Simulation summary

(001)-oriented α-cristobalite GeO2 surface (space group P41212), slab thickness = 9.1 Å by PBE+D3(BJ) (remark: doubtful: it includes the strain energy of another functional's geometry) -> surface energy 1.48 J/m^2
WMoS2Te2 (space group Cm), 2D slab, 2 monolayers by vdW-DF-C09 -> cleavage energy Ecl 0.70 J/m^2
ZrPtGe2 (space group Pmn21) by DFT (LDA) -> density of states within about 0.2 eV of the Fermi energy 0.374 states/eV per atom
YSc2N3 (yttrium scandium nitride) (space group Immm), (010) surface plane, slab thickness = 4.7 Å by DFT-HSE06 -> valence band maximum below the vacuum level 3.68 eV
Hf2TiC3 (hafnium titanium carbide) (space group P-3m1) by PET-OMAD-S (machine-learned potential) -> incompressibility 230 GPa
K3P (potassium phosphide) (space group P63/mmc), (0001) surface plane, slab thickness = 10.1 Å by DFT-PBE -> valence band maximum below the vacuum level 2.10 eV
(010)-oriented W3Ge2Si4 surface (space group C2/m), slab thickness = 9.1 Å by DFT (LDA) -> mean NN distance 2.514 Å, separation of the film's two opposite outermost atomic planes 7.255 Å, shortest nearest-neighbor distance 2.480 Å
(0001)-oriented α-Co surface (space group P63/mmc), slab thickness = 15.9 Å by DFT-PBE -> calculated energy band gap 0.00 eV; vs lab value: bulk Co (P63/mmc): band gap = 0 eV (a metal, no gap)
CdBr2, neutral Br vacancy in a sheet, 36-atom cell, Br-rich by DFT-PBEsol (remark: doubtful: it includes the strain energy of another functional's geometry) -> defect formation enthalpy ΔHf 3.54 eV
Pb3Hf2TiO9 (space group Cm) by SevenNet-0 (machine-learned potential) -> E_form -2.52 eV per atom
β-GaSe, 2D slab, 1L by r²SCAN+D3(BJ) -> CBM depth below vacuum 3.61 eV; vs lab value: GaSe (phase not stated): electron affinity = 3.35 eV
(110)-oriented tetragonal AgGaS2 surface, slab thickness = 8.2 Å by r²SCAN+D4 -> CBM depth below vacuum 4.04 eV
RuCoNi2PtAl5 (space group Amm2) by PET-OMat-S (machine-learned potential) -> mean atomic volume 12.8 Å³/atom
Lu8Te (lutetium telluride) (space group P-62m), Lu-site La (13-fold site), 1/24 substitution by DFT-r2SCAN -> length of lattice vector a 8.991 Å, cell parameter along the c axis 3.696 Å, average distance from the impurity site to the 13 nearest atoms 3.550 Å, change in cell volume per atom 1.093 %
intermetallic Na3AgIn2 (space group Fd-3m), Ag-site Au, 1/4 substitution by DFT-r2SCAN -> density of states within about 0.4 eV of the Fermi energy 0.330 states/eV per atom
intermetallic Ag2Au (space group C2/c) by optB88-vdW (remark: doubtful: it includes the strain energy of another functional's geometry) -> E_form -0.05 eV per atom